{"formula": "cubic strontium molybdate(IV)", "xc": "PET-OMat-S (machine-learned potential)", "incompressibility [GPa]": 152}
{"formula": "trigonal In2TlP3", "sg": "P3m1, no. 156", "xc": "SevenNet-l3i5 (machine-learned potential)", "incompressibility [GPa]": 50}
{"formula": "cubic Co2RbKF6", "sg": "Fm-3m, no. 225", "xc": "PET-OMat-S (machine-learned potential)", "incompressibility [GPa]": 68}
{"formula": "hexagonal ordered Hf0.5Ti0.5N", "sg": "P-6m2, no. 187", "xc": "PET-OMat-S (machine-learned potential)", "incompressibility [GPa]": 239}
{"formula": "TaAs", "sg": "I41md", "xc": "GGA-PBEsol", "incompressibility [GPa]": 191}
{"formula": "rhombohedral In3Au2Sb", "sg": "R3m, no. 160", "xc": "PET-OMAD-S (machine-learned potential)", "incompressibility [GPa]": 71}
{"formula": "Ag3BrI2", "sg": "P-3m1", "xc": "MACE-MPA-0 (machine-learned potential)", "incompressibility [GPa]": 36}
{"formula": "tetragonal CuCoLi2O4", "sg": "I-4m2, no. 119", "xc": "PET-OMat-S (machine-learned potential)", "incompressibility [GPa]": 114}
{"formula": "monoclinic V2CdZnO7", "sg": "C2/m, no. 12", "case": "C2-type order, 67% pairs of dissimilar atoms", "xc": "PET-OMAD-S (machine-learned potential)", "incompressibility [GPa]": 94}
{"formula": "cubic YS (yttrium monosulfide)", "sg": "Fm-3m, no. 225", "case": "lattice parameters set to ScS values", "xc": "GGA-PBEsol", "incompressibility [GPa]": 209}
{"formula": "orthorhombic ordered AlP0.75As0.25", "sg": "Amm2, no. 38", "xc": "GFN1-xTB (tight binding)", "incompressibility [GPa]": 70}
{"formula": "bct carbon", "sg": "I4/mmm, no. 139", "xc": "GFN1-xTB (tight binding)", "incompressibility [GPa]": 493, "experiment": "C (diamond, Fd-3m): bulk modulus = 446 GPa"}
{"formula": "cubic perovskite PbMoO3", "sg": "Pm-3m", "xc": "r²SCAN", "incompressibility [GPa]": 208}
{"formula": "trigonal SnSi2C3", "sg": "P3m1, no. 156", "xc": "PET-OMat-S (machine-learned potential)", "incompressibility [GPa]": 169}
{"formula": "cubic ZnFe3", "sg": "Pm-3m, no. 221", "xc": "GGA-PBEsol", "incompressibility [GPa]": 140}
{"formula": "WC-type niobium nitride", "xc": "AM05", "incompressibility [GPa]": 335, "experiment": "NbN (hexagonal epsilon-NbN, P63/mmc): bulk modulus = 373.3 GPa (ceramic, 300 K, ultrasonic interferometry)"}